Computed values

formula  space group  case  theory  remark  result  expt.
Pt2Ge  #62  -  WC  doubtful: it includes the strain energy of another functional's geometry  heat of formation -0.36 eV per atom  -
In4P2NSb  #160  -  GGA-PBEsol  -  atomic volume 24.7 Å^3/atom  -
GaBNP  #187  -0.5% biaxial strain in the (0001) plane  PET-OMat-S+D3(BJ) (machine-learned potential)  -  strain energy 1.399 meV per atom; average in-plane stress (σxx + σyy)/2 (tensile > 0) -2.887 GPa  -
NbRu4MoC6  #187  -  PET-OMat-S (machine-learned potential)  -  K0 316 GPa  -
LiOsO3 (lithium osmate)  #167  +1.5% biaxial strain in the (0001) plane  r²SCAN  -  unit-cell parameter a 5.167 Å; lattice parameter c 12.84 Å; volumetric mass density 8.230 g cm⁻³; mean NN distance 1.941 Å; shortest Li–X distance (X in the first shell) 1.940 Å; longest Li–neighbour distance in the first coordination sphere 1.940 Å  unstrained LiOsO3 (R-3c): a = 5.064, c = 13.211 Å (300 K, neutron powder diffraction)
CdInAlO4  #74  +1.5% biaxial strain in the (001) plane  MACE-MPA-0 (machine-learned potential)  -  strain energy 2.392 meV per atom; average in-plane stress (σxx + σyy)/2 (tensile > 0) 2.017 GPa  -
SnO2 (tin dioxide)  #180  on the lattice of TiO2  GGA-PBEsol  -  mean NN distance 1.906 Å; mean distance between the tin site and the 4 closest atoms 1.906 Å  -
Zr4Ge3Sn  #156  +2.4% biaxial strain in the (0001) plane  GGA-PBEsol  -  unit-cell parameter a 3.654 Å; lattice parameter c 15.17 Å; volumetric mass density 6.640 g cm⁻³; mean NN distance 2.702 Å; shortest Zr–X distance (X in the first shell) 2.722 Å; longest Zr–neighbour distance in the first coordination sphere 3.654 Å  -